Computed values

ZrSc₂O [P6₃/mmc, no. 194] by PBEsol -> volume 16.8 Å³/atom
Hf₃Pd₂Si₄ [C2/m, no. 12] by PET-OMat-S (machine-learned potential) -> volume 16.5 Å³/atom
MnTi₂Zr [P4/mmm, no. 123] by PET-OMat-S (machine-learned potential) -> volume 16.7 Å³/atom
Ti₆C₅ [C2/m, no. 12] by r²SCAN -> volume 11.1 Å³/atom
double perovskite NbLa₂LiO₆ by HSE06 -> volume 12.9 Å³/atom
Cu₆Ag [Immm, no. 71] by r²SCAN -> volume 12.3 Å³/atom
ZnBa₂O₃ [C2/c, no. 15] by r²SCAN -> volume 17.4 Å³/atom [expt.: volume 17.36 Å³/atom (diffraction)]
Pb₄Sr₂O₄BrCl₃ [P1, no. 1] by r2SCAN+rVV10 -> volume 24.3 Å³/atom